Within GFN1-xTB (tight binding), wurtzite gallium monoarsenide (P = 0.5 GPa) is found to have a volume per atom of 23.9 Å^3/atom. Measurements on GaAs (F-43m) at ambient pressure find a volume of 22.59 Å³/atom (diffraction).
Within PBEsol, hexagonal zirconium(IV) carbide in No. 186 is found to have a volume per atom of 15.9 Å^3/atom. In the lab, ZrC (Fm-3m) shows a volume of 12.98 Å³/atom (298 K, diffraction).
Ti4Ta3VC8 in C2/m (-1.2% uniaxial strain along [001]) was studied in PET-OMAD-S (machine-learned potential), where its volume per atom equals 10.1 Å^3/atom.
tetragonal Sr6SnPbO2 in No. 123 (P4/mmm site ordering, fraction of unlike pairs = 67%) was studied in PET-MAD-S 1.6 (machine-learned potential), where its volume per atom equals 27.5 Å^3/atom.
Within MACE-MPA-0 (machine-learned potential), tetragonal Pb6SnSe7 in No. 139 (uniaxially strained by -1% along [001]) is found to have a volume per atom of 29.6 Å^3/atom.
rhombohedral Ti3NbCo8 in No. 160 was studied in PBEsol, where its volume per atom equals 11.8 Å^3/atom.
Within vdW-DF-cx, CdZnS2 in P-6m2 is found to have a volume per atom of 25.4 Å^3/atom.
Within r2SCAN, rhombohedral Mg2Zn5O7 in No. 160 (P = 12 GPa) is found to have a volume per atom of 11.0 Å^3/atom.
Within PBEsol, orthorhombic MgZnSiO4 in No. 74 (uniaxially strained by +1.2% along [010]) is found to have a volume per atom of 9.6 Å^3/atom.
Within PBEsol, rhombohedral Sc2InGaO6 in No. 146 (biaxially strained by -2% in the (11-20) plane) is found to have a volume per atom of 11.1 Å^3/atom.
trigonal GeSi3C3Sn in No. 156 (uniaxially strained by -1% along [1-100]) was studied in MACE-MPA-0 (machine-learned potential) (remark: doubtful: it relaxed to a cell whose proportions differ from the given one's by over 8%), where its volume per atom equals 14.2 Å^3/atom.
Within PBEsol, α-Ti in P63/mmc (at 8 GPa) is found to have a volume per atom of 15.7 Å^3/atom. Experiment gives Ti (P63/mmc) at ambient pressure a volume of 17.66 Å³/atom (diffraction).
CaMgRb2F6 in Fm-3m (+0.5% uniaxial strain along [001]) was studied in PBE, where its volume per atom equals 16.1 Å^3/atom.
Within GFN1-xTB (tight binding), rhombohedral In4GaAl2P7 in No. 160 (P = 0.5 GPa) is found to have a volume per atom of 24.0 Å^3/atom.
Within PBEsol, Mo4AlS8 in F-43m (+0.75% biaxial strain in the (001) plane) is found to have a volume per atom of 17.5 Å^3/atom. When unstrained Mo4AlS8 (F-43m) is measured, the volume is 17.65 Å³/atom (diffraction).
trigonal NiSnS2 in No. 164 was studied in MACE-MPA-0 (machine-learned potential), where its volume per atom equals 18.5 Å^3/atom.
Within PBE, Ni2MnIn in P42/mmc is found to have a volume per atom of 14.1 Å^3/atom. Experimentally, Ni2MnIn (Fm-3m) has a volume of 14.01 Å³/atom (diffraction).
Within MACE-MPA-0 (machine-learned potential), rhombohedral ordered In0.5Ga1.5O3 in No. 155 is found to have a volume per atom of 10.8 Å^3/atom.
rhombohedral Hf4ZrCN4 in No. 160 (uniaxially strained by +1.2% along [1-100]) was studied in PET-OMat-S (machine-learned potential), where its volume per atom equals 12.0 Å^3/atom.
monoclinic ordered Mg0.5Zn0.5O in No. 6 (biaxially strained by +2% in the (010) plane) was studied in PET-OMAD-S (machine-learned potential), where its volume per atom equals 12.1 Å^3/atom.
Within SevenNet-l3i5 (machine-learned potential), trigonal Mg2CdPAs in No. 156 (biaxially strained by +2.4% in the (0001) plane) is found to have a volume per atom of 21.8 Å^3/atom.
Within PBEsol, tetragonal GeBiSbSe4 in No. 119 is found to have a volume per atom of 26.3 Å^3/atom.
Within GFN1-xTB (tight binding), orthorhombic Nb2WMoS8 in No. 25 (uniaxially strained by +3% along [100]) (remark: doubtful: this method may have relaxed the cell to another structure than the given one) is found to have a volume per atom of 17.1 Å^3/atom.
purple plague (AuAl2) in Fm-3m was studied in r2SCAN, where its volume per atom equals 18.2 Å^3/atom. Experiment gives it a volume of 18.00 Å³/atom (diffraction).
Within GFN1-xTB (tight binding), trigonal SnGe6C in No. 156 (uniaxially strained by +3% along [0001]) is found to have a volume per atom of 22.2 Å^3/atom.
tetragonal Ba2TiMnO6 in No. 123 was studied in RPBE (remark: not the ground state), where its volume per atom equals 13.1 Å^3/atom.
Within PBEsol, Heusler Ni2MnSn in No. 225 (biaxially strained by -0.8% in the (111) plane) is found to have a volume per atom of 13.1 Å^3/atom. In experiments on unstrained Ni2MnSn (Fm-3m), the volume is 13.91 Å³/atom (diffraction).
WMoO6 in P4/n was studied in PBEsol, where its volume per atom equals 13.5 Å^3/atom.
tetragonal ZnIn2 in No. 140 (uniaxially strained by +1.6% along [001]) was studied in PET-MAD-S 1.6 (machine-learned potential), where its volume per atom equals 21.9 Å^3/atom.
orthorhombic Ba3Mg2Hf3Bi10 in No. 38 was studied in PBE, where its volume per atom equals 30.8 Å^3/atom.
Tl2LiInCl6 in P-3m1 (-2% uniaxial strain along [0001]) was studied in PBE, where its volume per atom equals 28.3 Å^3/atom.
Within PBEsol, tetragonal ordered Mg0.2Zn0.8O in No. 119 (P = 7.5 GPa) is found to have a volume per atom of 11.3 Å^3/atom.